β-potassium bismuth disulfide by DFT-HSE06 => calculated band-gap energy 2.14 eV; vs observed: band gap 1.55 eV (powder, diffuse reflectance)
Fe2Ni5Pt2 (C2/m) by DFT-HSE06 => calculated band-gap energy 0.00 eV